Calculated properties

When kyawthuite (bismuth antimonate) is calculated with r2SCAN+rVV10, the computed E_g is 3.4 eV.
When Hf3PdN (Cmcm) is calculated with HSE06, the computed E_g is 0.0 eV.
When NaBS2 (sodium metathioborate) (R-3c) is calculated with r2SCAN+rVV10, the computed E_g is 2.8 eV.
We ran HSE06 on BiAl15As16S48 (Cm) and found that its computed E_g is 1.7 eV.
We ran r²SCAN on Pt2CuZn (P4/mmm) and found that its computed E_g is 0.0 eV.
When ZnInGaO4 (indium gallium zinc oxide) (P21/m) is calculated with HSE06, the computed E_g is 2.8 eV. In experiments on ZnInGaO4 (R-3m), the band gap is 3.27 eV (powder, optical gap).
We ran r²SCAN on TcGaGe (I4/mmm) and found that its computed E_g is 0.0 eV.
When Bi4MgTe7 (P-3m1) is calculated with HSE06, the computed E_g is 0.8 eV.